Simulation summary

formula  space group  system  functional  result  expt.
NaAgF₆  R-3  +2% uniaxial strain along [1-100], other dimensions held  M05-2X  calculated smallest direct gap 7.297 eV  -
BaSrMgSb₂  Cmc2₁  -  rev-vdW-DF2  calculated smallest direct gap 0.824 eV  -
Rb₆H₄IBr  C2/m  on the lattice of Cs6H4IBr  DD-r2SCANH  calculated smallest direct gap 5.836 eV  -
KZn₂BSe₃Cl₂  R32  -  DFT-HSE06  calculated smallest direct gap 3.536 eV  -
wurtzite ZnSe  P63mc  at 4 GPa  PBE0  calculated smallest direct gap 3.238 eV  ZnSe (wurtzite, P63mc) at ambient pressure: band gap 2.83 eV (300 K)
YGaAl₂N₄  Pmm2  +3.6% uniaxial strain along [010], other dimensions held  DFT-HSE06  calculated smallest direct gap 3.504 eV; energy relative to the unstrained cell 14.29 meV/atom; uniaxial stress, positive in tension 10.03 GPa  -
Zn₃HgW₂O₈  P1  -  LC-ωPBE  calculated smallest direct gap 6.441 eV  -
K₂MgPbTe₄  I-42m  -  DFT-HSE06  calculated smallest direct gap 1.038 eV  -
Y₃Sc₂AlN₆  C2/m  -  DD-PBE0  calculated smallest direct gap 1.018 eV  -
MgSnP₂O₈  C2/m  -  r2SCAN+rVV10  calculated smallest direct gap 3.833 eV  -
CaBi₂SnO₆  R3  +1% uniaxial strain along [11-20], other dimensions held  DFT-PBEsol  calculated smallest direct gap 3.126 eV  -
MgSc₂HfN₄  P2/m  -  DFT-HSE06  calculated smallest direct gap 0.742 eV  -
chalcopyrite MgSiAs₂  I-42d  -3% biaxial strain in the (110) plane  DFT (LDA)  calculated smallest direct gap 0.767 eV  unstrained MgSiAs2 (I-42d): band gap 1.83 eV
BeS  F-43m  on the lattice of BeSe  DFT-HSE06  calculated smallest direct gap 5.530 eV  -
WMo₃S₆Te₂  P3m1  +1.2% biaxial strain in the (0001) plane  M05  calculated smallest direct gap 2.228 eV  -
ScAsO₃  R3m  -  r2SCAN+D3(BJ)-ATM  calculated smallest direct gap 4.878 eV  -